Calculated properties

Within HSE, TiLa5Rb18Sb12O36 (Cm, #8) is found to have a volume of 21.4 Å^3/atom.
Within r²SCAN+rVV10, 1T-TaTe2 (P-3m1, #164) is found to have a volume of 27.3 Å^3/atom. In the lab, TaTe2 (C2/m) shows a volume of 26.32 Å³/atom (diffraction).
Within r²SCAN, ordered ZnTe0.2Se0.8 (I-4, #82) is found to have a volume of 23.8 Å^3/atom.
Within r²SCAN+rVV10, Ba2YbTaO6 (Fm-3m) is found to have a volume of 14.7 Å^3/atom. In the lab, Ba2YbTaO6 (Fm-3m) shows a volume of 14.77 Å³/atom (diffraction).
Within HSE, Cs2ZnSe2 (cesium zinc selenide) (Ibam, #72) is found to have a volume of 36.5 Å^3/atom.
Within r²SCANh, Lu15YO16Se8 (Cm) is found to have a volume of 16.3 Å^3/atom.
Within r²SCANh, RuTaO4 (ruthenium tantalum oxide) (I4_1md, #109) is found to have a volume of 11.2 Å^3/atom.
Within r²SCAN+D4, TaPtTe5 (tantalum platinum telluride) (Cmcm, #63) is found to have a volume of 28.5 Å^3/atom.